DFT results

LDA run on cadmium germanium phosphide chalcopyrite finished: lattice constant a = 5.653 Å, lattice constant c = 10.774 Å [lab value: a = 5.741, c = 10.775 Å]
RPA run on grossite calcium dialuminate, r²SCAN-relaxed geometry finished: cohesive energy = 6.03 eV per atom
GGA-PBE run on scheelite-type barium tungstate finished: electronic permittivity = 3.37
r2SCAN0 run on B2 NiAl [Pm-3m] finished: volume = 11.5 Å³/atom [lab value: volume = 11.96 Å³/atom (diffraction)]
GGA-PBE run on NaOsO3 [Pnma] finished: bulk modulus = 153 GPa [lab value: bulk modulus = 152 GPa (orthorhombic perovskite, synchrotron XRD compression to 41 GPa)]
r2SCAN0 run on strontium thiogallate (SrGa2S4) [Fddd, no. 70] finished: formation energy = -1.46 eV/atom
BEEF-vdW run on delafossite PdCrO2 finished: elastic constant C33 = 432 GPa, elastic constant C44 = 44.2 GPa, elastic constant C66 = 68.1 GPa
HSE run on LiCa3OsO6 [R-3c, no. 167] finished: formation energy = -2.34 eV/atom